First-principles data

formula & space group & system & experiment & theory & remark & result \\
\hline
monoclinic AlPd2Sn & P21/c, no. 14 & - & - & r²SCAN & - & unit-cell parameter a 7.037 Å; lattice parameter b 6.609 Å; lattice parameter c 5.971 Å; density ρ 8.576 g/cm3; avg. NN distance r_NN 2.562 Å; conventional unit-cell parameter β 90.16 ° \\
MgAg2MnO4 & P2/m & -2.25% biaxial strain in the (001) plane, other dimensions held & - & PBEsol & - & net spin moment 0.4 μB per atom \\
cubic GaNb6Pb & Pm-3, no. 200 & - & - & MS2 & - & DOS within ~0.2 eV of E_F 1.455 states/eV per atom \\
trigonal O2PbS2SrZn2 & P3m1, no. 156 & -1.2% uniaxial deformation along [11-20] & - & r2SCAN+rVV10 & - & absorption edge at α = 10 μm⁻¹ 3.379 eV; reflectance (589 nm) 19.42 %; n at 589 nm 2.576; optical constant k at λ = 589 nm 0.000; n at 193 nm 2.278; optical constant k at λ = 193 nm 1.363 \\
AgCd2GaS4 & I-42m & - & - & PBEsol & - & CBM effective mass 0.12 m₀ \\
orthorhombic N3Zr4 & Cmmm, no. 65 & (001) in-plane biaxial strain of -1.2% & - & PET-OMAD-S (machine-learned potential) & - & strain-induced change in total energy 4.333 meV/atom; average in-plane stress (σ_xx + σ_yy)/2 (tensile > 0) -4.329 GPa \\
C10H22 & P-1 & at 1 GPa & C10H22 (P-1): a = 4.174, b = 4.724, c = 13.507 Å (150 K, on the paper's own axes) & HSE06+D3 & - & unit-cell parameter a 3.941 Å; lattice parameter b 4.413 Å; lattice parameter c 13.20 Å; density ρ 1.071 g/cm3; avg. NN distance r_NN 1.093 Å; minimum distance from H to its nearest neighbors 1.090 Å \\
InGaAl3Sb5 & Cm & -0.8% biaxial strain in the (001) plane & - & GAM & - & strain-induced change in total energy 1.114 meV/atom; average in-plane stress (σ_xx + σ_yy)/2 (tensile > 0) -0.625 GPa \\
trigonal ordered GaTe0.5Se0.5 & P-3m1, no. 164 & - & - & r2SCAN+D3(BJ) & - & cell volume per atom 27 Å3/atom \\
orthorhombic Co12MoTaTi2 & Fmm2, no. 42 & at a pressure of 2.5 GPa & - & PBEsol+DMFT & - & largest persistent d-electron local moment in the paramagnet 0.323 μ_B; maximum short-time (τ = 0) d-shell moment 1.762 μ_B; quasiparticle mass renormalization 1.539 \\
cubic IrRu7 & Fm-3m, no. 225 & - & - & HSE06 & doubtful: it includes the strain energy of another functional's geometry & ΔH_f 0.1 eV per atom \\
Au5Al & P4/mmm & +1.6% biaxial strain in the (001) plane & - & EAM (force field) & - & cell volume per atom 17 Å3/atom \\
triclinic C4H24F12N12Zr2 & P-1, no. 2 & - & - & r²SCAN & - & avg. NN distance r_NN 1.260 Å; minimum distance from N to its nearest neighbors 1.009 Å; longest center-to-vertex distance in the N coordination polyhedron 1.017 Å \\
tetragonal In2La3N7Sc2 & I4/mmm, no. 139 & - & - & PBEsol & - & cell volume per atom 15 Å3/atom \\
orthorhombic P14SnZn & Pnma, no. 62 & +3% uniaxial deformation along [010], cell otherwise fixed & - & r²SCAN & - & strain-induced change in total energy 10.05 meV/atom; uniaxial stress (tension positive) 4.901 GPa \\
trigonal AsCaO6V & P312, no. 149 & - & - & r²SCAN & - & hole effective mass m_h* harmonically averaged over directions 3.586 m₀ \\
orthorhombic Pt3Sc2Zn3Zr & Amm2, no. 38 & - & - & r2SCAN+D3(BJ) & - & cell volume per atom 17 Å3/atom \\
rhombohedral Co2Se3 & R-3, no. 148 & - & - & HSE06 & doubtful: it includes the strain energy of another functional's geometry & ΔH_f -0.4 eV per atom \\
rhombohedral Ag4BaSb2 & R-3m, no. 166 & - & - & r²SCAN & - & cell volume per atom 25 Å3/atom \\
hexagonal CaInSn & P63/mmc, no. 194 & at a pressure of 2 GPa & - & OFR2 & - & computed bandgap energy 0.0 eV \\
orthorhombic Ag6Au2Bi & Immm, no. 71 & at a pressure of 3 GPa & - & r²SCAN & - & density ρ 12.62 g/cm3; avg. NN distance r_NN 2.836 Å; minimum distance from Bi to its nearest neighbors 3.005 Å; volumetric strain -2.841 % \\
Mn2P & P63/mmc & - & Mn2P (P-62m): band gap = 0 eV (a metal, no gap) & HSE06 & - & computed bandgap energy 0.0 eV \\
PtFe15 & Pm-3m & - & - & r²SCAN & - & cell volume per atom 12 Å3/atom \\
monoclinic Ag7Au & C2/m, no. 12 & - & - & GFN1-xTB (tight binding) & - & cell volume per atom 19 Å3/atom \\